compound	space group	system	measured	method	average volume per atom [Å³/atom]
AgAlS2	P3m1	-	volume 18.14 Å³/atom (diffraction)	WC	18
Nb2LuYO8	No. 5	-	-	HSE06	12
MgB2SeS3	No. 8	(100) in-plane biaxial strain of +2.25%	-	HSE06	19
AlGa3P2As2	No. 25	under 1.5 GPa pressure	-	AM05	21
MoPt2-type Pt2V	-	(010) in-plane biaxial strain of -0.75%	unstrained Pt2V (Immm): volume 14.39 Å³/atom (diffraction)	r2SCAN	14
GaCdPdBa	No. 160	-2% axial strain in the [0001] direction	-	optB86b-vdW	26
ZnBe3S3Se	No. 156	-	-	SevenNet-0+D3(BJ) (machine-learned potential)	16
Ir2Nb	No. 139	-	-	LDA	15
AlHfC2	No. 123	-2.4% axial strain in the [001] direction	-	r2SCAN	11
Co2LaB2	No. 139	under 6 GPa pressure	-	PBEsol	12
LiScO2	I41/amd	-	-	BLYP	11
TiScP	No. 129	-	-	r2SCAN+SOC	17
Nb4B2SnTe	No. 187	+2.4% axial strain in the [11-20] direction	-	MS-PBEl	17
NbMoGe2Si2	Amm2	-	-	SevenNet-l3i5 (machine-learned potential)	15
Li4Sr3SnSiN6	Cm	-	-	MS0	13
stannite HgCu2GeTe4	No. 121	-	-	PBEsol	28